KBe4(BO3)3 (P2/c): theory against experiment

### Volume
| source | value | notes |
|---|---|---|
| DFT (r2SCAN) | 9.12 Å³/atom | calculated |
| expt. | 9.20 Å³/atom | 293 K, diffraction |